formula, space group, case, functional, remark, result, measured
Ru2BiO6, P-31m, ε_biax = +1% in the (0001) plane, r²SCAN, -, atomic volume 12.6 Å^3/atom, -
rock-salt HfN, Fm-3m, -, vdW-DF-cx, -, calculated bandgap energy 0.00 eV, "band gap = 0 eV (a metal, no gap)"
lithium orthovanadate, P2/c, -, r²SCAN, -, atomic volume 8.4 Å^3/atom, Li3VO4 (Pmn21): volume = 10.65 Å³/atom (diffraction)
Ba2SrY3Ag3Ga3, Imm2, -, HSE06, -, atomic volume 27.8 Å^3/atom, -
CsNa2Bi, Fm-3m, -, GGA-PBEsol, -, atomic volume 33.5 Å^3/atom, -
hafnium titanate, P-421m, -, LDA, -, atomic volume 11.1 Å^3/atom, -
ZrTiPd2Si4, Pm, -, r²SCAN, -, minimum distance from Ti to its nearest neighbors 2.496 angstrom; longest Ti–X distance (X = first-shell neighbor) 2.919 angstrom, -
Cu9In2Ge, P4/mmm, -1% biaxial strain in the (110) plane, GGA-PBEsol, -, atomic volume 13.0 Å^3/atom, -
Pt2Ni3, Immm, -, BEEF-vdW, doubtful: it includes the strain energy of another functional's geometry, formation energy -0.04 eV per atom, -
W2GeSn3, Cm, +4.5% shear strain between [010] and [001], PET-MAD-S 1.6 (machine-learned potential), -, E_strained − E_unstrained 17.42 meV/atom; shearing stress 6.739 GPa, -
Ga4B3P7, R3, -, DD-r²SCANH, -, calculated bandgap energy 1.97 eV, -
Cu3Ag3In2, R-3m, ε_biax = +1.5% in the (10-10) plane, r²SCAN, -, average in-plane stress (σxx + σyy)/2 (tensile > 0) 0.737 GPa, -
lead zirconate, Amm2, applied [100]–[010] shear of +3%, PET-MAD-S 1.6 (machine-learned potential), -, E_strained − E_unstrained 2.952 meV/atom; shearing stress 2.144 GPa, -
FeCu3Ni3, R3m, -, PET-OMat-S (machine-learned potential), -, atomic volume 11.3 Å^3/atom, -
EuLiTeF, P4/nmm, -, SevenNet-l3i5 (machine-learned potential), -, atomic volume 22.2 Å^3/atom, -
33R-silicon carbide, R3m, ε_biax = +1.2% in the (10-10) plane, Vashishta (force field), -, atomic volume 10.5 Å^3/atom, unstrained SiC (P3m1): volume = 10.35 Å³/atom (diffraction)
Sr3In2O4Te2, R-3m, at 1.5 GPa, HSE06+D3(BJ), doubtful: it relaxed to a cell whose proportions differ from the given one's by over 8%, atomic volume 18.9 Å^3/atom, -
C2N2O6S2, C2/c, -, HISS, doubtful, hole eff. mass (directional harmonic avg.) 7.608 m_e, -
BaMg2LaCu, P4/mmm, -, N12-SX, -, calculated bandgap energy 0.00 eV, -
V7Cu, Im-3m, -, HSE06, -, atomic volume 12.8 Å^3/atom, -
BaMoSe3, Pm-3m, -, PET-MAD-S 1.6 (machine-learned potential), -, atomic volume 25.3 Å^3/atom, -
perovskite-type LaRh3B, -, -, r²SCAN+rVV10, -, ν (Hill average) 0.333; polycrystalline P-wave velocity 5.280 km s⁻¹; transverse sound velocity vt of the polycrystalline aggregate 2.644 km s⁻¹; Debye temperature from elastic constants 355.2 K, -
NaYbF3, Pm-3m, -, r²SCAN, doubtful: two programs disagree under PBEsol, formation energy -3.78 eV per atom, -
LuHI2, P63/mmc, -, HSE06+D3, -, calculated bandgap energy 3.77 eV, -
CsRb2PO4, I-42m, -, HSE06, -, formation energy -2.21 eV per atom, -
niobium disulfide, Pa-3, -, r²SCAN+D3(BJ), -, DOS within ~0.4 eV of EF 0.895 states/eV per atom; Voigt–Reuss–Hill shear modulus 38.33 GPa; Hill-averaged Young's modulus 104.7 GPa; relative total energy (R3m phase taken as zero) 393.7 meV/atom; ν (Hill average) 0.366; polycrystalline P-wave velocity 6.226 km s⁻¹, -
cadmium silicon phosphide, I-42d, uniaxially strained by -0.8% along [110], mTASK, -, hole eff. mass (directional harmonic avg.) 0.356 m_e, "unstrained CdSiP2 (chalcopyrite, I-42d): hole mass = 0.7 m_e"
BaFe2Ga5, Immm, -, GGA-PBEsol, without LO-TO splitting, top zone-centre optical mode 316 cm⁻¹, -
CsAuBr2I, I4/mmm, -, r²SCAN, -, K0 12 GPa, -
TaAl2, P6422, -, GGA-PBEsol, -, atomic volume 16.5 Å^3/atom, -
HgPd2Ag, Fm-3m, -, LDA (VWN), -, DOS within ~0.2 eV of EF 0.277 states/eV per atom; ⟨vF⟩ 7.763 10⁵ m/s, -
Cr2TaNbC4, P2/m, -, r²SCAN, -, polycrystalline P-wave velocity 7.801 km s⁻¹; transverse sound velocity vt of the polycrystalline aggregate 4.777 km s⁻¹; Debye temperature from elastic constants 724.1 K, -